formula & symmetry & expt. & functional & Reuss bulk modulus at 300 K from a machine-learning interatomic potential [GPa] \\
\hline
hexagonal YSn & P6_3/mmc, hexagonal & - & a learned potential, Reuss's bound at 300 K, on a structure that the potential relaxed and DFT didn't & 62.6 \\
cubic Ca3Mg4Ir3 & Im-3m, cubic & - & a learned potential, Reuss's bound at 300 K, on a structure that the potential relaxed and DFT didn't & 58.2 \\
CsKBa2Bi2 & P-3m1 & - & a learned potential, Reuss's bound at 300 K, on a structure that the potential relaxed and DFT didn't & 20.4 \\
cubic Pd16S7 & I-43m, cubic & - & a learned potential, Reuss's bound at 300 K, on a structure that the potential relaxed and DFT didn't & 151.2 \\
half-Heusler NbIrSn & - & - & PET-OMAD, Reuss's bound at 300 K (on a structure that the potential relaxed and DFT didn't) & 172 \\
monoclinic Ni3MnO4 & C2/m, monoclinic & - & a learned potential, Reuss's bound at 300 K, on a structure that the potential relaxed and DFT didn't & 191.2 \\
hexagonal Na7Pt3 & P6_3mc, hexagonal & - & a learned potential, Reuss's bound at 300 K, on a structure that the potential relaxed and DFT didn't & 18.7 \\
monoclinic Zn2V2O7 (zinc pyrovanadate) & P2_1/c, monoclinic & Zn2V2O7 (C2/c): bulk modulus = 58 GPa (powder, synchrotron XRD under pressure) & a learned potential, Reuss's bound at 300 K, on a structure that the potential relaxed and DFT didn't & 105.3 \\
trigonal Li2MnZr2Br12 & P-31m, trigonal & - & a learned potential, Reuss's bound at 300 K, on a structure that the potential relaxed and DFT didn't & 15.9 \\
tetragonal LaRuPO & P4/nmm, tetragonal & - & PET-MAD, Reuss's bound at 300 K (on a structure that the potential relaxed and DFT didn't) & 94 \\
orthorhombic AlRhTa2O8 & Imm2, orthorhombic & - & a learned potential, Reuss's bound at 300 K, on a structure that the potential relaxed and DFT didn't & 238.8 \\
hexagonal DyTaN2 & P6_3/mmc, hexagonal & - & PET-OMat, Reuss's bound at 300 K (on a structure that the potential relaxed and DFT didn't) & 230 \\
rhombohedral NiCoMn2O6 & R3, rhombohedral & - & PET-OMat, Reuss's bound at 300 K (on a structure that the potential relaxed and DFT didn't) & 157 \\
rhombohedral Tl3BiTe3 & R3c, rhombohedral & - & a learned potential, Reuss's bound at 300 K, on a structure that the potential relaxed and DFT didn't & 25.2 \\
hexagonal ScZr3Nb2Sn3 & P6_3/mcm, hexagonal & - & a learned potential, Reuss's bound at 300 K, on a structure that the potential relaxed and DFT didn't & 116.7 \\
tetragonal CaCu4P2 & P4_2/mnm, tetragonal & - & a learned potential, Reuss's bound at 300 K, on a structure that the potential relaxed and DFT didn't & 103.1 \\
cubic ErGa3 & Pm-3m, cubic & - & a learned potential, Reuss's bound at 300 K, on a structure that the potential relaxed and DFT didn't & 71.1 \\
Nb2SnC MAX phase & P63/mmc & bulk modulus = 180 GPa (211 MAX phase, hexagonal, powder, 300 K, high-pressure synchrotron XRD in DAC) & PET-OMAD, Reuss's bound at 300 K (on a structure that the potential relaxed and DFT didn't) & 152 \\
Zn8I2O15 & P-31m & - & a learned potential, Reuss's bound at 300 K, on a structure that the potential relaxed and DFT didn't & 142.7 \\
Tm2Hg4CdZn & P4/mmm & - & a learned potential, Reuss's bound at 300 K, on a structure that the potential relaxed and DFT didn't & 73.2 \\
TbPd2P2 & I4/mmm & - & a learned potential, Reuss's bound at 300 K, on a structure that the potential relaxed and DFT didn't & 141.2 \\
orthorhombic LaPdSn & Imm2, orthorhombic & - & a learned potential, Reuss's bound at 300 K, on a structure that the potential relaxed and DFT didn't & 83.8 \\
Zr3Nb2Ga3B & P63/mcm & - & a learned potential, Reuss's bound at 300 K, on a structure that the potential relaxed and DFT didn't & 140.8 \\
rhombohedral DyMg5CuAg3 & R3m, rhombohedral & - & a learned potential, Reuss's bound at 300 K, on a structure that the potential relaxed and DFT didn't & 54.7 \\
hexagonal TbPdIn & P-62m, hexagonal & - & a learned potential, Reuss's bound at 300 K, on a structure that the potential relaxed and DFT didn't & 94.8 \\
tetragonal Li9Zn2P2F7 & P4/nmm, tetragonal & - & a learned potential, Reuss's bound at 300 K, on a structure that the potential relaxed and DFT didn't & 57.9 \\
hexagonal Ni3InAs & P-6m2, hexagonal & - & a learned potential, Reuss's bound at 300 K, on a structure that the potential relaxed and DFT didn't & 133.8 \\
cubic La3ScO & Pm-3m, cubic & - & PET-OMat, Reuss's bound at 300 K, on a structure that the potential relaxed and DFT didn't & 52 \\
CaPdZn & P-62m & - & PET-OMAD, Reuss's bound at 300 K (on a structure that the potential relaxed and DFT didn't) & 73 \\
Zr5Pb3N & P63/mcm & - & a learned potential, Reuss's bound at 300 K, on a structure that the potential relaxed and DFT didn't & 119.1 \\
cubic MgPd6SnB & F-43m, cubic & - & a learned potential, Reuss's bound at 300 K, on a structure that the potential relaxed and DFT didn't & 160.4 \\
hexagonal YbAuCd & P-62m, hexagonal & - & PET-OMat, Reuss's bound at 300 K (on a structure that the potential relaxed and DFT didn't) & 53 \\